Computed values

La3Co4Si4 in Immm, No. 71
functional: DFT (r2SCAN)
magnetic moment: 0.0 μ_B/atom

Ba3W2O9 in R-3c, No. 167
functional: G0W0@r²SCAN (with r²SCAN's spin-orbit coupling added)
computed difference between the direct and fundamental band gaps (G0W0+SOC): 0.04 eV

Li2Ni12P7 in P-6
functional: DFT (r2SCAN)
average volume per atom: 12 Å³ per atom
expt.: volume 12.07 Å³/atom (diffraction)

hexagonal SrMnO3 in P63/mmc, No. 194
functional: DFT (r2SCAN)
enthalpy of formation: -2.6 eV/atom

Na2Fe2Ge2N in C2/m, No. 12
functional: DFT (r2SCAN)
magnetic moment: 0.0 μ_B/atom

(001)-oriented LaMgNi2 surface in Pnma, No. 62
functional: the study of adsorption in HSE06+D4 (starting from r²SCAN's structures)
H adsorption energy (HSE06+D4): -0.66 eV
S adsorption energy (HSE06+D4): -2.64 eV
difference in adsorption energies ΔE_ads(H) − ΔE_ads(S) from D4-corrected HSE06: 1.98 eV

AgPbCuTe3 in P21/m, No. 11
functional: r²SCAN+rVV10
volumetric mass density: 7.70 g/cc
decomposition energy ΔEd (compound minus competing phases): 84 meV atom⁻¹
atomization energy per atom: 3.11 eV/atom
DOS(EF): 0.19 per eV per atom

Ba2Bi2O5 in P21/c
functional: hybrid DFT (HSE06)
computed minimum vertical gap between the valence and conduction bands: 3.00 eV

(101)-oriented Li2ZnSnS4 surface in I-42m, No. 121
functional: r²SCAN+rVV10
γ_surf: 0.7 J m-2

RbBaPO4 in Pnma
functional: DD-r²SCANH with spin-orbit coupling
excess of the smallest direct bandgap over the fundamental bandgap at the DD-r2SCANH level: 0.00 eV

CaZrN2 in R-3m, No. 166
functional: hybrid DFT (HSE06)
remark: with a line 68% as strong at 441 cm⁻¹
frequency of the most intense Raman mode above 50 cm⁻¹ calculated with HSE06: 625 cm⁻¹

Y2CoC in Cmcm, No. 63, rich: C
functional: DFT (r2SCAN)
surface energy of the most stable facet and termination in the C-rich limit: 0.65 J m-2
work function of the most stable termination of the lowest-energy surface in the C-rich limit: 2.93 eV